First-principles data

With r²SCAN, we obtain for Co$_2$CsS$_2$ in I4/mmm a formation enthalpy of -0.72 eV atom⁻¹.

Calculations on BeO in P42/mnm with r²SCAN yield a formation enthalpy of -2.96 eV atom⁻¹. In experiments on BeO (bromellite, P63mc), the formation enthalpy is -3.159 eV/atom.

With r2SCAN+rVV10, we obtain for Au$_2$PtS$_4$ in Fmmm a formation enthalpy of -0.04 eV atom⁻¹.

With r²SCAN, we obtain for GaLiN in P$\bar{3}$m1 a formation enthalpy of -0.55 eV atom⁻¹.

With r²SCAN, we obtain for AlZnRb$_2$As$_2$Br in Cmme a formation enthalpy of -1.02 eV atom⁻¹.

Calculations on Cu$_2$SiTe$_3$ in Cc with r2SCAN+rVV10 yield a formation enthalpy of -0.09 eV atom⁻¹.

With r²SCAN, we obtain for Ba3Mg6Bi5Sb in P-3m1 a formation enthalpy of -0.83 eV atom⁻¹.

Calculations on Hf$_4$Ga$_3$N$_4$Cl$_4$ in P$\bar{1}$ with r2SCAN+rVV10 yield a formation enthalpy of -1.70 eV atom⁻¹.

Calculations on TlCuO in C2/c with r2SCAN+U yield a formation enthalpy of -0.63 eV atom⁻¹.

Calculations on Sc$_4$CuN$_4$ in I4/mmm with r²SCAN yield a formation enthalpy of -1.82 eV atom⁻¹.

Calculations on Rh$_5$FeMg$_4$ in P4/mmm with r²SCAN yield a formation enthalpy of -0.44 eV atom⁻¹.

With r2SCAN+U, we obtain for MoBO3 in P63/m a formation enthalpy of -2.24 eV atom⁻¹.

With r²SCAN, we obtain for BiNaRb$_2$F$_6$ in C2/m a formation enthalpy of -2.84 eV atom⁻¹.

Calculations on Cu$_3$NaO$_2$ in Ibam with r²SCAN yield a formation enthalpy of -0.77 eV atom⁻¹.

Calculations on NaLi2Ca3Mg3SbAs2Te3 in P4/nmm with r²SCAN yield a formation enthalpy of -1.23 eV atom⁻¹.

With r²SCAN, we obtain for SnHg$_2$Li$_8$ in R$\bar{3}$m a formation enthalpy of -0.35 eV atom⁻¹.

With r²SCAN, we obtain for Zr$_3$HfO$_8$ in P1 a formation enthalpy of -3.74 eV atom⁻¹.

With r2SCANh, we obtain for TaBi$_3$O$_7$ in Cmcm a formation enthalpy of -1.84 eV atom⁻¹.

Calculations on CoTaO4 in P21/c with r2SCAN+rVV10 yield a formation enthalpy of -2.32 eV atom⁻¹.

Calculations on Cu$_7$Pt in Fm$\bar{3}$m with r²SCAN yield a formation enthalpy of -0.09 eV atom⁻¹.

Calculations on rhombohedral YOF in R-3m with r2SCAN+rVV10 yield a formation enthalpy of -4.27 eV atom⁻¹. Experiment gives YOF (R-3m) a formation enthalpy of -1235 kJ/mol (powder, 298 K, oxide melt drop solution calorimetry).

With r²SCAN, we obtain for ScTl$_2$Li$_2$CsF$_8$ in P$\bar{3}$m1 a formation enthalpy of -3.09 eV atom⁻¹.

Calculations on MgLiBN$_2$ in I$\bar{4}$m2 with HSE06+D3 yield a formation enthalpy of -1.01 eV atom⁻¹.

With r²SCAN, we obtain for Ir$_2$MgSc in Fm$\bar{3}$m a formation enthalpy of -0.77 eV atom⁻¹.